When tetragonal YSbTe (P4/nmm) is calculated with DFT (LDA), the cell volume per atom is 26.4 Å³/atom.
When KOCN (R3m) is calculated with DFT (r2SCAN), the cell volume per atom is 19.8 Å³/atom.
When monoclinic TaO(PO4) (C2/c) is calculated with DFT-PBEsol, the cell volume per atom is 12.9 Å³/atom. In the lab, TaO(PO4) (P21/c) shows a volume of 14.08 Å³/atom (diffraction).
We ran r2SCAN+rVV10 on Ba2SrBr6 (I4/mmm) and found that its cell volume per atom is 36.0 Å³/atom.
When rhombohedral Sr3Hg6Cd5Te2 (strontium mercury cadmium telluride) (R-3m) is calculated with r2SCAN+rVV10, the cell volume per atom is 27.2 Å³/atom.
When La3MgO (Pm-3m) is calculated with DFT (r2SCAN), the cell volume per atom is 26.9 Å³/atom.
We ran r2SCAN+rVV10 on rhombohedral KLuTe2 (potassium lutetium telluride) (R-3m) and found that its cell volume per atom is 33.7 Å³/atom.
When trigonal BiTeI (P3m1) is calculated with HSE06+D3, the cell volume per atom is 35.6 Å³/atom.